- NiRuGeSi (space group P4mm): LAK density of states within about 0.2 eV of the Fermi energy 0.320 states/eV per atom
- ScTaO4 (space group Cmc21), +2% biaxial strain in the (001) plane: DFT-PBEsol distance from Sc to its farthest first-shell neighbor 2.583 Å, out-of-plane strain ε⊥ for the (001) orientation -1.034 %
- Sc2O3 (space group R-3): DFT-PBEsol G_VRH 84.08 GPa, VRH-averaged elastic modulus E 212.6 GPa, elastic constant C11 325.2 GPa, elastic constant C12 124.7 GPa, elastic constant C13 74.42 GPa; vs experiment: Sc2O3 (Ia-3): Young's modulus = 221 GPa; Sc2O3 (cubic, Ia-3): shear modulus = 90 GPa (293 K)
- In2PtLi (space group Fm-3m): vdW-DF-cx density of states within about 0.2 eV of the Fermi energy 0.239 states/eV per atom, average band velocity magnitude at EF 11.26 10⁵ m/s, G_VRH 29.58 GPa, VRH-averaged elastic modulus E 79.70 GPa, elastic constant C11 101.7 GPa, elastic constant C12 79.72 GPa
- LiCl (space group I4/mmm): r2SCAN+D3(BJ) mean atomic volume 19 A^3/atom; vs experiment: LiCl (Fm-3m): volume = 17.00 Å³/atom (diffraction)
- WAgO3 (space group Pm-3m): DFT-PBE bulk modulus B0 224 GPa
- CoPt2Fe9 (space group P4/mmm): PET-OMat-S (machine-learned potential) G_VRH 61.10 GPa, VRH-averaged elastic modulus E 163.2 GPa, elastic constant C11 271.1 GPa, elastic constant C12 69.82 GPa, elastic constant C13 154.4 GPa, elastic constant C33 192.7 GPa
- NiZn2O3 (space group P-3m1): DFT-PBE lattice parameter a 3.039 Å, c-axis lattice parameter 7.406 Å, crystallographic density Dx 6.655 g/cm3, ⟨dNN⟩ 2.140 Å, smallest first-neighbour distance of zinc 2.154 Å, distance from Zn to its farthest first-shell neighbor 2.159 Å
- InAlN2 (space group P-6m2): PET-OMAD-S (machine-learned potential) ΔHf -0.4 eV/atom
- Sn3S2Se (space group C2/c): DFT-PBE ΔHf -0.4 eV/atom
- NbTa2C3 (space group P-3m1): DFT (r2SCAN) mean atomic volume 11 A^3/atom
- fcc In: DFT-PBE elastic constant C44 8.24 GPa
- ScNbB2 (space group Pmc21): MACE-MPA-0 (machine-learned potential) ΔHf -0.6 eV/atom
- ordered W3Ga0.5Al0.5 (space group Pm-3), uniaxial strain ε = +1.2% along [110]: PET-MAD-S 1.6 (machine-learned potential) E_strain 1.966 meV per atom, uniaxial stress σ (positive in tension) 3.405 GPa
- ordered AlAs0.25Sb0.75 (space group Cmmm), under an applied pressure of 2 GPa: DFT-PBEsol density of states within about 0.2 eV of the Fermi energy 0.446 states/eV per atom
- PtIrSi2 (space group Pmn21), -2.25% axial strain along [010] at fixed cross-section: PET-OMat-S (machine-learned potential) E_strain 10.87 meV per atom, uniaxial stress σ (positive in tension) -10.58 GPa